{"compound": "HfSeTe", "space_group": "P63mc, No. 186", "method": "rev-vdW-DF2", "mean atomic volume [Å³ per atom]": 27.7}
{"compound": "MnFePd2", "space_group": "Pmmm, No. 47", "method": "DFT (PBE)", "remark": "not the ground state", "mean atomic volume [Å³ per atom]": 14.5}
{"compound": "24R-SiC", "method": "DFT (PBEsol)", "a-axis length [Å]": 3.081, "c [Å]": 60.44, "theoretical density [g cm⁻³]": 3.216, "mean nearest-neighbour distance [Å]": 1.887, "minimum Si–neighbor distance d_min [Å]": 1.886, "expt.": "a = 3.08, c = 68 Å (27R); SiC (2H wurtzite, P63mc): density = 3.2 g/cm³ (single crystal, X-ray density, X-ray diffraction)"}
{"compound": "EuPdPtAs2", "space_group": "P4/nmm, No. 129", "system": "+3% equibiaxial strain in (001)", "method": "DFT (PBE)", "net magnetization [Bohr magnetons per atom]": 1.36}
{"compound": "FePt3B4", "space_group": "Pm, No. 6", "method": "optB88-vdW", "N(E) within ~0.2 eV of EF [states/eV per atom]": 0.344, "spin polarization P close to the Fermi level [%]": -0.35, "maximum site-projected spin moment [μB]": 0.761}
{"compound": "CoCu5Sn6", "space_group": "R-3, No. 148", "method": "SevenNet-l3i5 (machine-learned potential)", "G_Hill [GPa]": 18.63, "VRH Young's modulus [GPa]": 51.84, "C11 [GPa]": 95.46, "C12 [GPa]": 79.95, "C13 [GPa]": 60.53, "C33 [GPa]": 122.2}
{"compound": "PdBi", "space_group": "Fm-3m", "method": "r2SCAN meta-GGA", "mean atomic volume [Å³ per atom]": 22.9, "expt.": "PdBi (P63/mmc): volume = 22.04 Å³/atom (diffraction)"}
{"compound": "ordered Sc0.625Al0.375N", "space_group": "R-3m, No. 166", "system": "-1.5% [1-100] uniaxial strain", "method": "r2SCAN meta-GGA", "calculated direct gap Eg,dir [eV]": 1.869}
{"compound": "LiInOTe", "space_group": "Pmm2", "method": "DFT-LDA", "N(E) within ~0.2 eV of EF [states/eV per atom]": 0.233, "average electron speed at the Fermi level [10⁵ m/s]": 4.661, "G_Hill [GPa]": 13.14, "VRH Young's modulus [GPa]": 35.54, "Voigt-Reuss-Hill Poisson ratio ν_VRH": 0.352, "polycrystalline P-wave velocity [km s⁻¹]": 3.240}
{"compound": "Nb3Ni3GeSi2", "space_group": "P-62m, No. 189", "system": "pressurized to 12 GPa", "method": "SCAN", "N(E) within ~0.2 eV of EF [states/eV per atom]": 0.707}
{"compound": "ordered Sn0.5Si0.5Se2", "space_group": "C2, No. 5", "method": "DFT (PBEsol)", "theoretical density [g cm⁻³]": 4.191, "mean nearest-neighbour distance [Å]": 2.354, "a-axis length [Å]": 5.782, "b [Å]": 11.75, "c [Å]": 10.84, "interaxial angle β in the conventional cell [deg]": 95.32}
{"compound": "Ag3CuSn4", "space_group": "P-3m1, No. 164", "method": "DFT (PBEsol)", "N(E) within ~0.2 eV of EF [states/eV per atom]": 0.369}
{"compound": "In4P2AsSb", "space_group": "Pmm2, No. 25", "system": "+0.75% [010] uniaxial strain", "method": "DFT (PBE)", "mean atomic volume [Å³ per atom]": 29.7}
{"compound": "SrFeNO2", "space_group": "P4/mmm, No. 123", "method": "AM05", "mean atomic volume [Å³ per atom]": 11.1}
{"compound": "CdGe2SnTe5", "space_group": "P3m1, No. 156", "method": "DFT (PBE)", "N(E) within ~0.2 eV of EF [states/eV per atom]": 0.589}
{"compound": "Sn5Ge3", "space_group": "P-43m", "system": "-1.2% biaxial strain in the (001) plane", "method": "DFT (PBE)", "N(E) within ~0.2 eV of EF [states/eV per atom]": 0.070, "energy relative to the unstrained structure [meV/atom]": 1.971, "mean in-plane normal stress in the tension-positive convention [GPa]": -0.857}
{"compound": "MgPdTe4", "space_group": "P21/c", "system": "-0.5% biaxial strain in the (010) plane", "method": "DFT (PBE)", "mean atomic volume [Å³ per atom]": 28.4}
{"compound": "orthorhombic-I HfO2", "space_group": "Pbca", "system": "+1.6% biaxial strain in the (001) plane", "method": "HSE06@PBE", "calculated direct gap Eg,dir [eV]": 5.845, "expt.": "unstrained HfO2 (phase not stated): smallest direct gap = 5.9 eV"}
{"compound": "ordered Zn0.25Cd0.75Se", "space_group": "I-42m, No. 121", "system": "-2.4% [110] uniaxial strain", "method": "HSE06 hybrid DFT", "calculated direct gap Eg,dir [eV]": 1.489}
{"compound": "Zr6CN5", "space_group": "P2/m", "method": "PET-OMat-S (machine-learned potential)", "bulk modulus [GPa]": 233}
{"compound": "WMoS2Se2", "space_group": "Cm", "system": "-1% biaxial strain in the (100) plane", "method": "GFN1-xTB (tight binding)", "mean atomic volume [Å³ per atom]": 17.9}
{"compound": "PtNi6CuAl8", "space_group": "Pmmm, No. 47", "system": "-0.5% [001] uniaxial strain", "method": "DFT-LDA", "a-axis length [Å]": 2.868, "b [Å]": 5.741, "c [Å]": 11.57, "theoretical density [g cm⁻³]": 7.209, "mean nearest-neighbour distance [Å]": 2.471, "minimum distance from Ni to its nearest neighbors [Å]": 2.443}
{"compound": "FePd3Cu3Al", "space_group": "P-4m2, No. 115", "system": "+2.4% equibiaxial strain in (001)", "method": "EAM (force field)", "energy relative to the unstrained structure [meV/atom]": 3.409, "mean in-plane normal stress in the tension-positive convention [GPa]": 1.498}
{"compound": "NaGaBiI", "space_group": "P63mc, No. 186", "method": "PET-OMAD-S (machine-learned potential)", "mean atomic volume [Å³ per atom]": 41.5}